CaLa2PdAu5In3 (I-4m2, tetragonal) by DFT (r2SCAN) -> V/N 22 Å³/atom
HfBeGe (P63/mmc, hexagonal) by r2SCAN+rVV10 -> V/N 14 Å³/atom
La2GaN3 (C2/c, monoclinic) by r2SCANh -> V/N 16 Å³/atom
LiCr2Te4 (Fd-3m, cubic) by DFT (r2SCAN) -> V/N 27 Å³/atom
Sn4SbTe7 (P-3m1, trigonal) by r2SCAN+rVV10 -> V/N 32 Å³/atom
Zn2AsN3 (Cmc21, orthorhombic) by hybrid DFT (HSE06) -> V/N 12 Å³/atom
LaBO3 (Pmma, orthorhombic) by DFT (r2SCAN) -> V/N 13 Å³/atom; vs experimental value: LaBO3 (Pnma): volume 12.52 Å³/atom (diffraction)
Be2AlPSe2 (Cmc21) by hybrid DFT (HSE06) -> V/N 18 Å³/atom